Computed values

Calculations on Ba₂ZnMg (Imm2) (at the lattice parameters of Ba₂ZnAl) with PBEsol yield a theoretical band-gap energy of 0.00 eV.

With r2SCAN, we obtain for TaW6Ru (P4/mmm) an average DOS within approximately ±0.2 eV of the Fermi level of 0.660 states/eV per atom.

Calculations on CrMnSe₄ (C2/m) with rVV10 (remark: without LO-TO splitting) yield an ω_max(Γ) of 255 1/cm.

With HSE06, we obtain for LuSeO3F (P-1) (-0.5% biaxial strain in the (001) plane) a theoretical lowest direct bandgap of 5.615 eV.

With PBEsol, we obtain for Cu2Mo2O7 (P-1) an enthalpy of formation of -1.53 eV per atom.

With PET-OMat-S (machine-learned potential), we obtain for Cd₃Mg₂Se₃TeS (Cm) an enthalpy of formation of -0.84 eV per atom.

With PET-OMat-S (machine-learned potential), we obtain for In₂SSe₂ (Immm) an average volume per atom of 25.9 Å³ per atom.

Experimentally, VB (Cmcm) has a volume of 9.16 Å³/atom (295 K, diffraction). Calculations on CrB-type VB with PBEsol yield an average volume per atom of 8.9 Å³ per atom.

Calculations on Cs₂TaOBr₅ (I4mm) (at the lattice parameters of Cs₂TaOCl₅) with r2SCAN yield a mh* (harmonic average over directions) of 0.972 m₀.

With r2SCAN, we obtain for SrFe2Ga5 (Immm) a theoretical band-gap energy of 0.00 eV.

Calculations on Ga₄NP₂As (Pmm2) with PET-MAD-S 1.6 (machine-learned potential) yield an average volume per atom of 18.2 Å³ per atom.

With PBEsol+D3(BJ), we obtain for C4H4FN3O (P21/c) (at 6 GPa) a theoretical band-gap energy of 3.06 eV.

With r2SCAN, we obtain for SnZnSSe (P2/m) an average volume per atom of 21.6 Å³ per atom.

With AK13, we obtain for Ba₃ZrTi₂O₉ (Amm2) ((001) plane strained biaxially by +1%) (remark: doubtful) a mh* (harmonic average over directions) of 1.724 m₀.

With r2SCAN+D3(BJ), we obtain for C₁₀H₁₀Cl₂ZnN₆O₂ (P1̄) an average volume per atom of 10.1 Å³ per atom.

Calculations on CoRhF₆ (R3̄) with r2SCAN yield a theoretical band-gap energy of 0.00 eV.

With LDA, we obtain for NbCo₃Ge₂ (P4/mmm) a theoretical band-gap energy of 0.00 eV.

With r2SCAN, we obtain for MnAu₂Al (Pmmm) (at the lattice parameters of MnAu₂Ga) a theoretical band-gap energy of 0.00 eV.

With PBEsol, we obtain for Co₃CuIn₂ (P3m1) (4.5 GPa) a theoretical band-gap energy of 0.00 eV.

With mBEEF, we obtain for Pb₃HgZnS₅ (R3m) a theoretical lowest direct bandgap of 1.249 eV.

Calculations on Ag2HgSnSe2Te2 (C2) with HSE06 yield a theoretical band-gap energy of 0.39 eV.

With PBEsol+DMFT, we obtain for Co₂Ga₂Ge (P3̄m1) ((0001) plane strained biaxially by -1%) a largest persistent d-electron local moment in the paramagnet of 0.151 μ_B, a maximum short-time (τ = 0) d-shell moment of 1.355 μ_B and a quasiparticle mass renormalization of 1.325.

In experiments on ZnTe (zincblende, F-43m) at ambient pressure, the hole mass is 0.65 m_e. Calculations on ZnTe (Pnma) (2 GPa) with r2SCAN yield a mh* (harmonic average over directions) of 0.288 m₀.

Calculations on VPtSe₂Te₂ (P3̄m1) (at the lattice parameters of TaPtSe₂Te₂) with r2SCAN+rVV10 yield a K0 of 26 GPa.